According to SCAN, Ge2Si (C2/m) has a computed largest energy gap near the Fermi level of 0.593 eV and a computed E_LUMO − E_HOMO of 0.593 eV.

According to hybrid DFT (HSE06), a Ti_Nb center in ferroelectric LiNbO3 (R3c) (substituted fraction x = 1/8) has a computed largest energy gap near the Fermi level of 4.216 eV, a computed E_LUMO − E_HOMO of 0.000 eV, a total magnetic moment per cell of 1 Bohr magnetons and a maximum atom-resolved spin moment of 0.237 Bohr magnetons. When undoped LiNbO3 (R3c) is measured, the optical gap is 3.9 eV (single crystal).

At the DFT (PBEsol) level, a neutral V_Ga center in GaAl3N4 (P-43m) (calculated in a cell of 32 atoms) shows a computed largest energy gap near the Fermi level of 2.587 eV and a computed E_LUMO − E_HOMO of 0.597 eV. Measurements on Al0.75Ga0.25N (alloy, wurtzite, P63mc) find a band gap of 5.25 eV (film, 300 K, deep-UV photoluminescence).

According to hybrid DFT (HSE06), an O_As center in a sheet of BAs (substituted fraction x = 1/16) (remark: doubtful: the run may have ended in a false, metastable or unconverged electronic or spin state) has a computed largest energy gap near the Fermi level of 1.044 eV, a computed E_LUMO − E_HOMO of 0.297 eV, a total magnetic moment per cell of 1 Bohr magnetons and a maximum atom-resolved spin moment of 0.091 Bohr magnetons.

According to DFT (PBE), a Ti_Sc center (site 2 of 2) in YSc2InN4 (I-4m2) (25% Ti doping) has a computed largest energy gap near the Fermi level of 0.460 eV and a computed E_LUMO − E_HOMO of 0.000 eV.

According to DFT (PBE), a neutral As vacancy (site 2 of 3) in Al2PAs (P3m1) (48-atom cell) (remark: doubtful: the moment doesn't fit the electron count, so bands are partly filled on this k-mesh) has a computed largest energy gap near the Fermi level of 0.381 eV and a computed E_LUMO − E_HOMO of 0.000 eV.

At the DFT (r2SCAN) level, a neutral As vacancy in CuAu-ordered GaAlAs2 (P-4m2) (64-atom cell) shows a computed largest energy gap near the Fermi level of 0.838 eV and a computed E_LUMO − E_HOMO of 0.000 eV.

At the r2SCAN+rVV10 level, Al3BN4 (Cmc21) shows a computed largest energy gap near the Fermi level of 4.349 eV and a computed E_LUMO − E_HOMO of 4.349 eV.

According to GLLB-SC, TiO2 (P3121) has a computed largest energy gap near the Fermi level of 5.874 eV and a computed E_LUMO − E_HOMO of 5.874 eV. As measured, TiO2 (anatase, I41/amd) has a band gap of 3.29 eV.

According to DFT (LDA), InGa2Al3N6 (Cm) has a computed largest energy gap near the Fermi level of 2.286 eV and a computed E_LUMO − E_HOMO of 2.286 eV.

At the hybrid DFT (HSE06) level, ZrSnSe4 (P-3m1) shows a computed largest energy gap near the Fermi level of 1.006 eV and a computed E_LUMO − E_HOMO of 1.006 eV.

At the HSE06@PBE level, a Se_Cl center in β-MgCl2 (P-3m1) (doped at 1 in 36, biaxially strained by +1% in the (0001) plane) shows a computed largest energy gap near the Fermi level of 3.665 eV, a computed E_LUMO − E_HOMO of 1.663 eV, a total magnetic moment per cell of 1 Bohr magnetons and a maximum atom-resolved spin moment of 0.336 Bohr magnetons. As measured, undoped MgCl2 (R-3m) has a band gap of 9.2 eV.

According to hybrid DFT (HSE06), Mg2ZnO3 (P-3m1) has a computed largest energy gap near the Fermi level of 4.928 eV and a computed E_LUMO − E_HOMO of 4.928 eV.

At the HSEsol level, a Se_Br center in a sheet of MoAsBr (substituted fraction x = 1/12) shows a computed largest energy gap near the Fermi level of 0.856 eV, a computed E_LUMO − E_HOMO of 0.502 eV and a maximum atom-resolved spin moment of 0.144 Bohr magnetons.

According to hybrid DFT (HSE06), a neutral V_Hf center (next to 1 S and 5 Se) in a sheet of HfSSe (calculated in a cell of 27 atoms) has a computed largest energy gap near the Fermi level of 1.964 eV and a computed E_LUMO − E_HOMO of 1.964 eV.

At the HSE06@PBE level, La3YO6 (P3m1) shows a computed largest energy gap near the Fermi level of 5.811 eV and a computed E_LUMO − E_HOMO of 5.811 eV.